First-principles data

trigonal Ge3Si2C (P3m1), biaxial ε_∥ = +0.5%, (10-10) plane | DFT (r2SCAN) (remark: without LO-TO splitting) | highest-frequency Γ mode without LO–TO splitting: 742 1/cm
orthorhombic titanium selenide TiSe2 (Pbcn), (001) plane strained biaxially by -2.4%, remaining dimensions unchanged | DFT (r2SCAN) (remark: without LO-TO splitting) | highest-frequency Γ mode without LO–TO splitting: 328 1/cm
B2 FeAl | DFT (LDA) (remark: without LO-TO splitting) | highest-frequency Γ mode without LO–TO splitting: 369 1/cm
hexagonal iron silicide FeSi (P6/mmm), lattice fixed to that of FeGe | DFT (PBEsol) (remark: without LO-TO splitting) | highest-frequency Γ mode without LO–TO splitting: 378 1/cm [measured: unstrained FeSi (cubic B20, P213): highest zone-centre phonon 436 cm⁻¹ (Raman scattering)]